vdW-DF-cx gives NbSe4W in P-6m2, hexagonal a volume of 20.8 Å³/atom.
GGA-PBEsol predicts that ordered Zr0.5Ti0.5S2 in P-4m2, tetragonal has a volume of 18.8 Å³/atom.
GGA-PBEsol predicts that As3Ga2In4P3 in Cm, monoclinic (uniaxial strain ε = -2% along [001]) has a volume of 24.7 Å³/atom.
GGA-PBE predicts that CsCl-type caesium iodide in Pm-3m, cubic has a volume of 50.7 Å³/atom. Experiment gives it a volume of 47.62 Å³/atom (diffraction).